ordered Zr0.5Ti1.5CS (No. 156) by r2SCAN meta-GGA → average DOS within approximately ±0.4 eV of the Fermi level 0.293 states/eV per atom
Zr3PdNiCuAl3 (No. 174) by r2SCAN meta-GGA → average DOS within approximately ±0.4 eV of the Fermi level 0.580 states/eV per atom
ordered InGaS0.5Te2.5 (No. 8), neutral gallium vacancy (site 2 of 2), simulation box of 30 atoms by DFT (PBEsol) → average DOS within approximately ±0.4 eV of the Fermi level 0.211 states/eV per atom
Ca2RhAl3 (No. 166), neutral calcium antisite on the aluminum site, simulation box of 24 atoms by r2SCAN meta-GGA → average DOS within approximately ±0.4 eV of the Fermi level 0.487 states/eV per atom
Ti2NiAu (No. 99), copper on the nickel site, substituted fraction x = 1/8 by r2SCAN meta-GGA → average DOS within approximately ±0.4 eV of the Fermi level 0.777 states/eV per atom
Mn4Co2SiGe (P-4m2) by vdW-DF2 → average DOS within approximately ±0.4 eV of the Fermi level 0.775 states/eV per atom, spin polarization around the Fermi energy 65.59 %, highest spin moment of any atom 2.670 μ_B
RuPtNi2Al2 (P4mm) by HSE06 hybrid DFT → average DOS within approximately ±0.4 eV of the Fermi level 0.572 states/eV per atom
Ti4MoC4N (R-3m) by DFT (PBEsol) → average DOS within approximately ±0.4 eV of the Fermi level 0.332 states/eV per atom
Y4CNSe2 (No. 10), neutral nitrogen vacancy, simulation box of 32 atoms by r²SCAN+D3(BJ) → average DOS within approximately ±0.4 eV of the Fermi level 0.290 states/eV per atom
Ba2Mg3Al (No. 166) by r2SCAN meta-GGA → average DOS within approximately ±0.4 eV of the Fermi level 0.760 states/eV per atom
MgNi (No. 194) by r2SCAN meta-GGA → average DOS within approximately ±0.4 eV of the Fermi level 0.716 states/eV per atom
CaCu5-type YCo5 by LAK → average DOS within approximately ±0.4 eV of the Fermi level 0.962 states/eV per atom, spin polarization around the Fermi energy -68.92 %, highest spin moment of any atom 1.845 μ_B [lab value: ordered moment = 1.77 μB (for Co, polarized neutron diffraction)]
Sc6Al2O (No. 225) by DFT (PBEsol) → average DOS within approximately ±0.4 eV of the Fermi level 0.950 states/eV per atom, polycrystalline shear modulus in the Voigt-Reuss-Hill approximation 53.04 GPa, isotropic Young's modulus in the Voigt–Reuss–Hill (VRH) scheme 131.5 GPa, elastic modulus C11 135.7 GPa, elastic modulus C12 58.63 GPa, elastic modulus C44 65.72 GPa
PdCuZnAl (No. 99), indium on the zinc site, substituted fraction x = 1/8 by r²SCAN+SOC → average DOS within approximately ±0.4 eV of the Fermi level 0.266 states/eV per atom
LaYRu2Si2 (No. 99) by DFT (PBEsol) → average DOS within approximately ±0.4 eV of the Fermi level 0.668 states/eV per atom
L12 TiCo3 (Pm-3m), Ir substituting for Co, 1 in 24 by r2SCAN meta-GGA (remark: doubtful) → average DOS within approximately ±0.4 eV of the Fermi level 0.729 states/eV per atom, spin polarization around the Fermi energy -86.41 %, highest spin moment of any atom 1.456 μ_B
A15 V3Ge, chromium on the germanium site, dopant: Cr, 12.5% by r2SCAN meta-GGA → average DOS within approximately ±0.4 eV of the Fermi level 1.099 states/eV per atom
NbMnNiAl (F-43m) by HSE12 → average DOS within approximately ±0.4 eV of the Fermi level 0.477 states/eV per atom
Pd5HgP (No. 123) by vdW-DF3-opt1 → average DOS within approximately ±0.4 eV of the Fermi level 0.424 states/eV per atom
TiNb3Mo4 (No. 47), vanadium on the niobium site (site 1 of 2), substituted fraction x = 1/12 by r²SCAN+SOC → average DOS within approximately ±0.4 eV of the Fermi level 0.947 states/eV per atom
Ti2CrIr (No. 225), vanadium on the chromium site, dopant: V, 25% by DFT (PBEsol) → average DOS within approximately ±0.4 eV of the Fermi level 0.975 states/eV per atom, spin polarization around the Fermi energy 2.58 %, net spin magnetic moment per cell 0.424 μ_B, highest spin moment of any atom 0.886 μ_B
6H-BaFeO3, lanthanum on the barium site (site 2 of 2), substituted fraction x = 1/6 by HSE06 hybrid DFT → average DOS within approximately ±0.4 eV of the Fermi level 0.104 states/eV per atom, spin polarization around the Fermi energy 53.39 %, net spin magnetic moment per cell 21 μ_B, highest spin moment of any atom 4.057 μ_B
ordered CaPd2Ge1.5Si0.5 (No. 115) by r2SCAN meta-GGA → average DOS within approximately ±0.4 eV of the Fermi level 0.430 states/eV per atom
Ni13Cu3 (No. 38) by DFT-LDA → average DOS within approximately ±0.4 eV of the Fermi level 1.495 states/eV per atom, spin polarization around the Fermi energy -52.94 %, highest spin moment of any atom 0.560 μ_B